At the PBE level, cooperite (platinum(II) sulfide) (at 7.5 GPa) shows a volume per atom of 18.0 A^3/atom. In experiments on PtS (P42/mmc) at ambient pressure, the volume is 18.36 Å³/atom (diffraction).

At the PBEsol level, zinc-blende Si0.5Ge0.5 (at 1.5 GPa) (remark: without LO-TO splitting) shows a highest-frequency Γ mode without LO–TO splitting of 417 cm-1. In the lab, Si0.5Ge0.5 (diamond-type random alloy, Fd-3m) shows a highest zone-centre phonon of 490 cm⁻¹ (film, 300 K, Raman scattering).